Simulation summary

Ca2PbCl6 in No. 12, at the lattice parameters of Ca2PbBr6
functional: HSE06+BSE
binding energy of the lowest direct exciton: 1.127 eV
energy of the lowest bright exciton: 3.881 eV
refractive index at 589 nm with excitons: 1.915

orthorhombic Ti3Sn
functional: BEEF-vdW
formation energy: -0.28 eV per atom

LaPt2As2 in No. 139
functional: PET-OMAD-S (machine-learned potential)
elastic constant C11: 137.9 GPa
elastic constant C12: 139.0 GPa
elastic constant C13: 95.33 GPa
elastic constant C33: 177.3 GPa
elastic constant C44: 11.15 GPa

As2Al2N3P in No. 25
functional: DFT (LDA)
density of states within about 0.2 eV of the Fermi level: 0.044 states/eV per atom

In3Ga2As4Sb in R3m
functional: DFT-PBEsol
shear modulus (Hill average): 28.33 GPa
Young's modulus (Hill average): 72.58 GPa
elastic constant C11: 96.90 GPa
elastic constant C12: 34.75 GPa
elastic constant C13: 31.11 GPa
elastic constant C33: 109.9 GPa

monoclinic ZrO2, pressurized to 10 GPa
functional: revTPSS
theoretical smallest direct gap: 4.280 eV
experiment: ZrO2 (monoclinic, P21/c) at ambient pressure: smallest direct gap 5.3 eV (electron energy loss spectroscopy)

Ti2MoPt in No. 225
functional: DFT-HSE06
theoretical band gap: 0.00 eV

RbCu3Se2 in No. 164
functional: DFT-HSE06
volume: 29.2 Å³ per atom

Ni3AuSn2 in No. 191
functional: SevenNet-l3i5 (machine-learned potential)
remark: without LO-TO splitting
highest zone-center phonon frequency: 246 cm⁻¹

Ta3MoSnP3 in Amm2
functional: DFT-PBEsol
lowest optical phonon at the zone centre (negative if imaginary): 64.83 cm⁻¹

LuS2 in No. 12
functional: DFT-r2SCAN
mean distance from the S site to its first shell of neighbours: 2.580 Å

ZrTiMoN3 in No. 44
functional: AM05
remark: doubtful: it includes the strain energy of another functional's geometry
formation energy: -1.53 eV per atom

TiGaSb in No. 129
functional: r²SCAN+SOC
formation energy: -0.35 eV per atom

CdHg5Te6 in No. 157
functional: optB86b-vdW
remark: doubtful: it includes the strain energy of another functional's geometry
formation energy: -0.11 eV per atom

CaZnGa2Al in No. 119, biaxially strained by +3% in the (001) plane, cell otherwise fixed
functional: DFT-HSE06
theoretical band gap: 0.00 eV

LaO2 in No. 12
functional: WC
volume: 15.2 Å³ per atom

PdV2O6 in No. 12
functional: DFT-HSE06
theoretical smallest direct gap: 2.765 eV

Pb4MgS3Se2 in No. 107
functional: DD-r²SCANH
theoretical band gap: 1.35 eV

Si2SnGe in Cc, -1% uniaxial strain along [001]
functional: HSEsol
theoretical band gap: 0.82 eV

Sn2TiTe6 in No. 164
functional: rVV10
elastic constant C33: 39.66 GPa
elastic constant C44: 6.96 GPa
Poisson's ratio (Hill average): 0.351

Al4PAs2Sb in No. 160
functional: DFT-PBEsol
bulk modulus: 69 GPa

ZrTe in No. 129, under biaxial strain of +2.4% in the (001) plane
functional: vdW-DF3-opt1
remark: doubtful
lowest optical phonon at the zone centre (negative if imaginary): 45.11 cm⁻¹

Ti2WRu in No. 225
functional: r²SCAN+rVV10
volume: 15.0 Å³ per atom

HfSnSi2O8 in No. 119
functional: DFT-r2SCAN
lowest optical phonon at the zone centre (negative if imaginary): 144.8 cm⁻¹
mean lattice thermal conductivity at 300 K: 11.96 W/(m K)
lattice thermal conductivity across the c axis at 300 K: 11.99 W/(m K)
lattice thermal conductivity along the c axis at 300 K: 11.88 W/(m K)
mean lattice thermal conductivity at 300 K with a single isotope of each element: 12.04 W/(m K)